[HSEsol] AlOCl in Pmmn, No. 59: formation energy = -2.57 eV per atom [experimental value: formation enthalpy = -794.8 kJ/mol (powder, 298 K, solution calorimetry)]
[GGA-PBE] alpha-B₆O: bulk modulus = 227 GPa [experimental value: bulk modulus = 230 GPa (polycrystal)]
[revPBE] CdNa₂Ge₂S₆ in Cc, No. 9 (remark: it relaxed far from the starting structure): volume = 28.6 Å³ per atom [experimental value: volume = 23.93 Å³/atom (293 K, diffraction)]
[optB88-vdW] cotunnite-type CaH2 in Pnma: formation energy = -0.70 eV per atom [experimental value: formation enthalpy = -188 kJ/mol (298 K, calorimetry)]
[rVV10] AlTi₂C MAX phase in P6₃/mmc, No. 194: longitudinal speed of sound = 8.52 km/s, transverse speed of sound = 5.34 km/s, Debye temperature = 725 K [experimental value: longitudinal speed of sound = 8.59 km/s (polycrystal, resonant ultrasound spectroscopy), transverse speed of sound = 5.298 km/s (polycrystal, ultrasonic speeds of sound), Debye temperature = 732 K (polycrystal, from elastic constants, ultrasonic speeds of sound)]
[GGA-PBEsol] cubic TiBr₄: formation energy = -1.16 eV per atom [experimental value: formation enthalpy = -1.278 eV/atom (298 K)]
[B3LYP] PbSiO3 in P2/c: calculated band gap = 4.70 eV
[r2SCANh] La3CuO2S3 in Pnma: lattice constant a = 14.065 Å, lattice constant b = 3.937 Å, lattice constant c = 12.548 Å [experimental value: a = 14.032, b = 3.934, c = 12.521 Å (diffraction, on the paper's own axes)]
[LAK] pyrite-type PtAs₂: volume = 18.8 Å³ per atom [experimental value: volume = 17.70 Å³/atom (diffraction)]
[LC-ωPBE] V₂CaO₆ in C2/m, No. 12, based on the r2SCAN crystal structure: calculated band gap = 10.15 eV
[MACE-MPA-0 (a learned potential that was trained on PBE), at its own relaxed structure and not DFT's] antifluorite Na₂O: formation energy = -1.19 eV per atom [experimental value: formation enthalpy = -414.22 kJ/mol (298.15 K)]
[PBE+D3] rhombohedral Bi: longitudinal speed of sound = 2.54 km/s, transverse speed of sound = 1.37 km/s, Debye temperature = 135 K [experimental value: longitudinal speed of sound = 2.18 km/s (plate (bulk) velocity), transverse speed of sound = 1140 m/s (α-As type), Debye temperature = 120 K (approximate value)]
[MS2] 1T-VCl₂: spin moment of V = 2.42 μB
[r2SCAN+rVV10] rock-salt EuS in Fm-3m: TO phonon at Γ = 206 cm⁻¹ [experimental value: zone-centre TO phonon = 178 cm⁻¹ (300 K)]
[PBE+D3] sylvanite AuAgTe₄: lattice constant a = 8.877 Å, lattice constant b = 4.359 Å, lattice constant c = 10.134 Å, cell angle β = 124.33 degrees [experimental value: b = 4.478 Å (X-ray structure refinement, on the paper's own axes)]
[optB86b-vdW] Bi₂SrO₆ in P-31m, No. 162: calculated band gap = 1.17 eV [experimental value: band gap = 1.93 eV (PbSb2O6 type)]